Ba1 In2 O4 in P21/c
functional: revPBE+D3
formation energy per atom: -1.89 eV atom⁻¹

Cs1 H2 O4 P1 in P21/m
functional: revPBE
cell length a: 5.066 Å
b: 6.669 Å
cell length c: 8.331 Å
β: 109.27 deg
measured: a = 7.907, b = 6.388, c = 4.888 Å (monoclinic, paraelectric room-temperature phase, 300 K, powder X-ray diffraction, on the paper's own axes)

B20 CoSi in P213
functional: rVV10
average volume per atom: 11.0 Å3/atom

NaCl-type CeS
functional: r2SCAN+rVV10
elastic stiffness c33: 208 GPa
elastic stiffness c44: 26.5 GPa
elastic stiffness c66: 26.5 GPa

beta-NaFeO2-type LiGaS2
functional: vdW-DF2
theoretical minimum direct band gap: 2.46 eV
measured: band gap 4.15 eV (orthorhombic Pna21, single crystal, optical absorption)

spinel CdCr2O4 in Fd-3m
functional: PBE0
remark: in its own antiferromagnetic order
net magnetization: 0.00 μB/atom

α-Sc
functional: optB86b-vdW
isotropic shear modulus: 33.6 GPa
tensile modulus (isotropic): 84.3 GPa
polycrystalline Poisson's ratio ν: 0.254
elastic stiffness c11: 105 GPa
elastic stiffness c12: 39.1 GPa
elastic stiffness c13: 29.8 GPa
measured: shear modulus 29.4 GPa (298 K), Young's modulus 75.2 GPa (α, hcp, 300 K), Poisson's ratio 0.279 (hcp, α, 298 K), C11 99.3 GPa (α, hcp, 300 K), C12 45.7 GPa (α, hexagonal close-packed, single crystal, 293 K, adiabatic), C13 29.4 GPa (hcp, single crystal, 298 K)

Li2WO4 in R-3
functional: r2SCAN
formation energy per atom: -2.42 eV atom⁻¹
measured: formation enthalpy -1603.7 kJ/mol (hexagonal, 298 K)

beta-pyrochlore RbOs2O6
functional: r2SCAN
formation energy per atom: -1.34 eV atom⁻¹

YVO4 in I41/amd
functional: HSE06
remark: without LO-TO splitting
highest Γ-point phonon frequency: 938 1/cm
measured: highest zone-centre phonon 891 cm⁻¹ (powder, FT-Raman)

spinel MnV2O4
functional: r2SCAN+D3
remark: D3 may have made this false
net magnetization: 0.43 μB/atom
measured: saturation moment per atom 0.3 μB (spinel, 4.2 K)

L21 Co2MnSn
functional: RPBE
cell length a: 6.042 Å
measured: a = 5.991 Å (D0_3)

tetragonal BiOBr in P4/nmm
functional: LDA
average volume per atom: 19.8 Å3/atom
measured: volume 20.64 Å³/atom (diffraction)

Bi4 Ge1 Te7 in P-3m1, cell and ions relaxed in r2SCAN+rVV10
functional: G0W0 from r2SCAN
theoretical band-gap energy: 1.01 eV
measured: band gap 0.22 eV (0 K, intrinsic conductivity against temperature)

Ag8 Se6 Sn1 in Pmn21
functional: PBE
remark: it relaxed far from the starting structure
average volume per atom: 24.0 Å3/atom
measured: volume 22.80 Å³/atom (diffraction)

LaAuSb2 in P4/nmm
functional: PBE
cell length a: 4.495 Å
cell length c: 10.531 Å
measured: a = 4.436, c = 10.432 Å (diffraction)

Ta4AlC3 in P63/mmc
functional: B3LYP
K_0: 237 GPa
measured: bulk modulus 261 GPa (high-pressure X-ray diffraction)

Ag2 Cr1 O4 in Pnma, r²SCAN-relaxed geometry
functional: evGW0
theoretical band-gap energy: 2.68 eV
measured: band gap 1.76 eV (orthorhombic, powder, UV-vis diffuse reflectance)

δ-NbN
functional: optB88-vdW
cell length a: 4.426 Å
measured: a = 4.39 Å (δ, cubic)

monticellite (CaMgSiO4)
functional: PBE0
elastic stiffness c33: 229 GPa
elastic stiffness c44: 62.1 GPa
elastic stiffness c66: 52.4 GPa

B6 Ca1 in Pm-3m
functional: HSE06+D3
cell length a: 4.101 Å
measured: a = 4.144 Å (B6 Ca1 type)

α-CsCl in Pm-3m
functional: BLYP
average volume per atom: 40.2 Å3/atom
measured: volume 34.84 Å³/atom (diffraction)

Ba1 O5 Sm2 Zn1 in Pnma
functional: r2SCAN
average volume per atom: 14.6 Å3/atom
measured: volume 14.64 Å³/atom (diffraction)

NbFeSb in F-43m
functional: r2SCAN
formation energy per atom: -0.25 eV atom⁻¹